{"compound": "TaInSe2", "space_group": "P-6m2, No. 187", "method": "PW91", "density of states within about 0.2 eV of the Fermi level [states/eV per atom]": 0.458, "mean Fermi velocity [10⁵ m/s]": 4.436}
{"compound": "TlInP2", "space_group": "R3m, No. 160", "system": "-2% biaxial strain in the (11-20) plane", "method": "PBE", "volume [Å³ per atom]": 26.8}
{"compound": "NiPdGeSi", "space_group": "Pm", "system": "on the lattice of PtPdGeSi", "method": "LDA", "density of states within about 0.2 eV of the Fermi level [states/eV per atom]": 0.302}
{"compound": "ordered GaP0.25As0.75", "space_group": "P-4m2, No. 115", "system": "on the lattice of Al4PAs3", "measured": "GaP0.25As0.75 (alloy, F-43m): band gap = 1.72 eV (film, photoluminescence)", "method": "PBEsol", "calculated smallest direct gap [eV]": 0.636}
{"compound": "L12 PdAu3", "space_group": "Pm-3m", "system": "-3% uniaxial strain along [001]", "method": "EAM (force field)", "lowest optical phonon at the zone centre (negative if imaginary) [cm⁻¹]": 77.84}
{"compound": "Cd3SeTe2", "space_group": "P3m1", "system": "-0.5% uniaxial strain along [1-100]", "method": "PET-MAD-S 1.6 (machine-learned potential)", "energy relative to the unstrained cell [meV/atom]": 0.115, "uniaxial stress, positive in tension [GPa]": -0.211}
{"compound": "ordered SnBr0.5I1.5", "space_group": "P3m1, No. 156", "method": "SevenNet-l3i5+D3(BJ) (machine-learned potential)", "lowest optical phonon at the zone centre (negative if imaginary) [cm⁻¹]": 13.55}
{"compound": "KScSn2O6", "space_group": "P4/mmm", "method": "PBEsol", "formation energy [eV per atom]": -1.92}
{"compound": "MnFe5Ni6", "space_group": "P4/mmm", "system": "-1% biaxial strain in the (001) plane", "method": "PBEsol", "density of states within about 0.4 eV of the Fermi level [states/eV per atom]": 0.949, "spin polarisation near the Fermi level [%]": -5.48, "largest spin moment on one atom [μB]": 2.495, "energy relative to the unstrained cell [meV/atom]": 2.348, "mean in-plane stress, positive in tension [GPa]": -3.441}
{"compound": "In4Al2P3As3", "space_group": "Pmm2, No. 25", "method": "PET-OMat-S (machine-learned potential)", "bulk modulus [GPa]": 60}
{"compound": "ordered FeSn0.5Si0.5", "space_group": "P-6m2, No. 187", "method": "PBEsol", "volume [Å³ per atom]": 14.9}
{"compound": "CoNi2Ge6", "space_group": "Immm", "method": "PET-OMat-S (machine-learned potential)", "lowest optical phonon at the zone centre (negative if imaginary) [cm⁻¹]": 91.26}
{"compound": "Bi2S3", "space_group": "R-3m", "measured": "Bi2S3 (phase not stated): band gap = 1.3 eV (direct, approximate)", "method": "GW (G0W0 from PBE)", "calculated band gap [eV]": 0.86}
{"compound": "LaNi2P2", "space_group": "I4/mmm, No. 139", "system": "+2% uniaxial strain along [110]", "method": "SCAN", "remark": "doubtful: it relaxed to a cell whose proportions differ from the given one's by over 8%", "density of states within about 0.2 eV of the Fermi level [states/eV per atom]": 0.531, "energy relative to the unstrained cell [meV/atom]": 2.497, "uniaxial stress, positive in tension [GPa]": 2.241}
{"compound": "YBaCuFeO5", "space_group": "P4mm", "system": "-2.4% biaxial strain in the (001) plane", "method": "PBEsol", "calculated band gap [eV]": 0.00}
{"compound": "AgBiCl4", "system": "isolated sheet", "method": "HSE06", "calculated smallest direct gap [eV]": 2.973}
{"compound": "Mg2TiSiO6", "space_group": "R3, No. 146", "method": "SevenNet-0+D3(BJ) (machine-learned potential)", "shear modulus (Hill average) [GPa]": 88.51, "Young's modulus (Hill average) [GPa]": 227.3, "elastic constant C11 [GPa]": 333.2, "elastic constant C12 [GPa]": 145.8, "elastic constant C13 [GPa]": 89.44, "elastic constant C33 [GPa]": 281.1}
{"compound": "α-quartz SiO2", "space_group": "P3221", "measured": "volume = 12.56 Å³/atom (diffraction)", "method": "MACE-MPA-0 (machine-learned potential)", "volume [Å³ per atom]": 13.4}
{"compound": "NiAgCu4Al2", "space_group": "R3m, No. 160", "system": "-0.8% uniaxial strain along [11-20]", "method": "PBEsol", "lattice constant a [Å]": 4.149, "lattice constant c [Å]": 20.35, "density [g/cm³]": 7.862, "mean distance to the nearest neighbour [Å]": 2.480, "shortest distance from Ni to its first shell of neighbours [Å]": 2.462, "longest distance from Ni to its first shell of neighbours [Å]": 2.981}
{"compound": "BaGa2ZrO6", "space_group": "P4/mmm", "system": "on the lattice of BaAl2ZrO6", "method": "r2SCAN", "calculated smallest direct gap [eV]": 2.706}
{"compound": "Mn2Cu3", "space_group": "C2/m, No. 12", "system": "+1% biaxial strain in the (001) plane", "method": "PBEsol", "longest distance from Cu to its first shell of neighbours [Å]": 2.663, "strain normal to the (001) plane [%]": -1.147}
{"compound": "GaAlNP", "space_group": "R3m, No. 160", "method": "LDA", "remark": "without LO-TO splitting", "highest zone-center phonon frequency [cm⁻¹]": 675}
{"compound": "GeS2O6", "space_group": "P21/c", "method": "PBE", "elastic Debye temperature [K]": 422.4}
{"compound": "Cd3SiO5", "space_group": "P4/nmm", "system": "+0.5% biaxial strain in the (001) plane", "method": "MACE-MPA-0+D3(BJ) (machine-learned potential)", "volume [Å³ per atom]": 13.2}